Simulation summary

Compound  Symmetry  Case  Functional  Remark  Result  measured
tetragonal CaTiO$_{3}$  P4/mbm, tetragonal  -  HSE06 hybrid DFT  -  mean atomic volume 11 A^3/atom  CaTiO3 (Pnma): volume = 11.18 Å³/atom (298 K, diffraction)
Sc2Si4O11  P-1  at 1.5 GPa  evGW0@r2SCAN  -  calculated bandgap energy 7.6 eV  -
trigonal PbHg$_{5}$S$_{2}$Te$_{4}$  P3m1, trigonal  -  CAM-B3LYP  -  calculated E$_{g}$ (direct) 1.993 eV  -
monoclinic Ni$_{6}$Ag$_{2}$SnPb$_{11}$  Pm, monoclinic  -  r2SCAN+rVV10  -  N(E) within ~0.4 eV of E$_{F}$ 0.468 states/eV per atom  -
B2 ScCu  -  -  PET-OMAD-S (machine-learned potential)  without LO-TO splitting  highest-frequency Γ mode without LO–TO splitting 195 cm⁻¹  -
orthorhombic Zr$_{2}$Ru$_{3}$IrSi$_{2}$Ge  Amm2, orthorhombic  -  vdW-DF2  doubtful: it includes the strain energy of another functional's geometry  enthalpy of formation -0.5 eV per atom  -
tetragonal Ta$_{2}$MoGa$_{2}$  P4/mbm, tetragonal  -  PET-OMAD-S (machine-learned potential)  -  elastic stiffness constant C$_{44}$ 142.7 GPa; Hill-averaged Poisson ratio 0.278; isotropic aggregate V$_{P}$ 5.131 km/s; S-wave velocity of the polycrystalline material 2.847 km/s; Debye temperature (elastic) 376.8 K  -
tetragonal Hg$_{8}$Ge  I4/mmm, tetragonal  -  WC  doubtful: it includes the strain energy of another functional's geometry  enthalpy of formation 0.1 eV per atom  -
Ga7As6Sb  R3m  -  PET-OMat-S (machine-learned potential)  -  elastic stiffness constant C$_{44}$ 32.69 GPa; Hill-averaged Poisson ratio 0.235; empirically predicted hardness H$_{V}$ 5.496 GPa; isotropic aggregate V$_{P}$ 4.543 km/s; S-wave velocity of the polycrystalline material 2.674 km/s; Debye temperature (elastic) 303.0 K  -
orthorhombic GeTe  -  P = 4 GPa  r2SCAN+rVV10  -  unit cell dimension a 11.63 Å; b lattice parameter 4.112 Å; c 4.112 Å; ρ$_{calc}$ 6.762 g/cc; average nearest-neighbor distance 2.908 Å; shortest Ge nearest-neighbour distance 2.908 Å  GeTe (R3m) at ambient pressure: density = 6.2 g/cm³
orthorhombic Pt$_{2}$FeCo  Imm2, orthorhombic  -  HSEsol  -  N(E) within ~0.2 eV of E$_{F}$ 0.425 states/eV per atom; spin polarization near the Fermi level -40.35 %; largest atomic spin magnetic moment 3.453 μ_B  -
AlIn2Se3  P1  +1.2% uniaxial strain along [010]  SevenNet-0+D3(BJ) (machine-learned potential)  -  mean atomic volume 28 A^3/atom  -
PtPdSi  F-43m  -  r2SCAN meta-GGA  -  ρ$_{calc}$ 11.86 g/cc; average nearest-neighbor distance 2.466 Å; unit cell dimension a 5.694 Å; closest interatomic contact involving platinum 2.466 Å  -
tetragonal Ni$_{6}$SiGe  P4/mmm, tetragonal  +2% strain along the [100] axis, no transverse cell relaxation  PET-OMat-S (machine-learned potential)  -  E(ε) − E(0) 3.987 meV atom⁻¹; uniaxial tensile stress (negative in compression) 5.633 GPa  -
IrSF  P3m1  -  DD-PBE0  -  calculated bandgap energy 2.2 eV  -
monoclinic Mg$_{2}$CdZnTe$_{4}$  Cm, monoclinic  -  BLYP  -  calculated E$_{g}$ (direct) 1.373 eV  -
hexagonal Zn$_{4}$ScGaO$_{7}$  P6$_{3}$/mmc, hexagonal  -  DFT-LDA  -  calculated E$_{g}$ (direct) 1.444 eV  -
orthorhombic SnAl$_{2}$O$_{4}$  Cmcm, orthorhombic  -  SevenNet-l3i5+D3(BJ) (machine-learned potential)  -  lowest optical-branch frequency at the BZ center (negative for an imaginary mode) -225.9 cm⁻¹  -
monoclinic MnS$_{6}$F$_{2}$  C2/m, monoclinic  -3.6% (010) biaxial strain  MS2  -  magnetic moment 0.6 μB per atom  -
monoclinic Cr$_{6}$CSe$_{2}$  C2/m, monoclinic  -  DFT (PBEsol)  -  d$_{avg}$ (Cr site to first-shell neighbours) 2.141 Å  -
InSnSb  I4mm  on the lattice of InSnBi  r2SCAN meta-GGA  -  N(E) within ~0.2 eV of E$_{F}$ 0.552 states/eV per atom; elastic stiffness constant C$_{11}$ -91.70 GPa; elastic stiffness constant C$_{12}$ -24.45 GPa; elastic stiffness constant C$_{13}$ -4.20 GPa; elastic stiffness constant C$_{33}$ 5.09 GPa; elastic stiffness constant C$_{44}$ 7.24 GPa  -
Cu5Cd2Al  I4/mmm  -  DFT (PBEsol)  -  mean atomic volume 14 A^3/atom  -
monoclinic Cs$_{2}$HgSnS$_{4}$  C2, monoclinic  -  HSE06 hybrid DFT  -  m$_{e}$* 0.40 m₀  -
rhombohedral Bi  R-3m  +1% biaxial strain in the (10-10) plane  DFT (PBEsol)  -  mean atomic volume 35 A^3/atom  unstrained Bi (R-3m): volume = 35.38 Å³/atom (diffraction)